First-principles data

compound; symmetry; case; functional; remark; result; experiment
VSnS2Se2; P-3m1; on the lattice of NbSnS2Se2; rVV10; -; "average DOS within approximately ±0.2 eV of the Fermi level 0.340 states/eV per atom; DOS spin polarization near EF 83.16 %; largest on-site spin moment 1.229 μB"; -
WAgNi4; F-43m; -; PBEsol; -; calculated band gap 0.00 eV; -
VCl₂; C2/m; strained +1.5% in shear between [010] and [001]; r2SCAN+D3(BJ)-ATM; -; "largest on-site spin moment 2.565 μB; strain energy 0.103 meV/atom; τ 0.104 GPa"; -
AgCuAl₂O₄; P6̄m2; -; r2SCAN; doubtful; hole eff. mass (directional harmonic avg.) 6.433 m₀; -
Mg₄HgZnTe₆; P3m1; in the unit cell of Cd₄HgZnTe₆; SevenNet-l3i5 (machine-learned potential); -; lowest optical phonon frequency at Γ (imaginary shown as negative) 19.09 1/cm; -
BaSr2CaSe3S; Pm; -; SG4; -; "average electronic part of the relative permittivity 5.408; directionally averaged long-wavelength refractive index 2.325"; -
CsCaLaCl₆; P312; -; r2SCAN; doubtful; hole eff. mass (directional harmonic avg.) 2.105 m₀; -
Eu₂FeH₆; Fm3̄m; biaxial ε∥ = -1%, (001) plane; HSE06; -; atomic volume 10.8 Å³ per atom; -
InGa₂P₃; P3m1; biaxial ε∥ = +1.6%, (0001) plane; GFN1-xTB (tight binding); -; atomic volume 24.0 Å³ per atom; -
YRhNi₂; C2/m; -; GAM; -; magnetization M 0.27 Bohr magnetons per atom; -
NbSi₂; Cmcm; biaxial ε∥ = -1.2%, (001) plane; rVV10; -; atomic volume 15.3 Å³ per atom; unstrained NbSi2 (P6222): volume = 14.60 Å³/atom (diffraction)
B2 IrAl; Pm-3m; +2.25% biaxial strain in the (110) plane, other dimensions held; r2SCAN; -; "mean NN distance 2.612 Å; shortest Al–neighbor distance in the first coordination shell 2.612 Å; maximum first-shell Al–neighbour separation r_max 2.650 Å"; -
RhNi; P4/mmm; -; PBEsol; -; atomic volume 12.0 Å³ per atom; -
V₂MoS₅Te; P3m1; -; rVV10; -; magnetization M 0.18 Bohr magnetons per atom; -
CaOs₂Al₃; P4/mmm; -; HSE06; -; calculated band gap 0.00 eV; -
HfSn₃S₃Se₅; P3m1; +1% strain applied along the [112̄0] axis; HSEsol; -; calculated band gap 1.04 eV; -
Al₂SSe₂; Imm2; -; HSE06; -; formation energy from the elements -1.05 eV per atom; -
Ca2SiO4; Pbam; -; HSE06; -; calculated min. direct gap 5.253 eV; -
KGdTe₂; R3̄m; -0.8% strain applied along the [0001] axis; HSE06; without LO-TO splitting; highest phonon wavenumber at q = 0 (without LO–TO splitting) 149 1/cm; -
SrCaPt₃Zn; R3m; -1.5% strain applied along the [11̄00] axis; r2SCAN; -; "average DOS within approximately ±0.2 eV of the Fermi level 0.281 states/eV per atom; strain energy 2.277 meV/atom; uniaxial stress σ (positive in tension) -2.541 GPa"; -
MgGa₂PbN₄; I4̄2m; -; r2SCAN; -; bulk elastic modulus 151 GPa; -
CaSn₂; P3̄m1; -; HSE06; -; atomic volume 30.5 Å³ per atom; -
ordered Sr₀.₅Ca₀.₅Br; R3̄m; +1.5% strain applied along the [11̄00] axis; r2SCAN; -; "c 29.22 Å; calculated density 2.934 g/cc; mean NN distance 3.080 Å; shortest Br–neighbor distance in the first coordination shell 3.046 Å; maximum first-shell Br–neighbour separation r_max 3.180 Å; mean transverse strain ε_trans -0.348 %"; -
Mg₆GeO₈; Fm3̄m; under an applied pressure of 12 GPa; G0W0+BSE; -; n at 589 nm including e–h interaction 1.724; -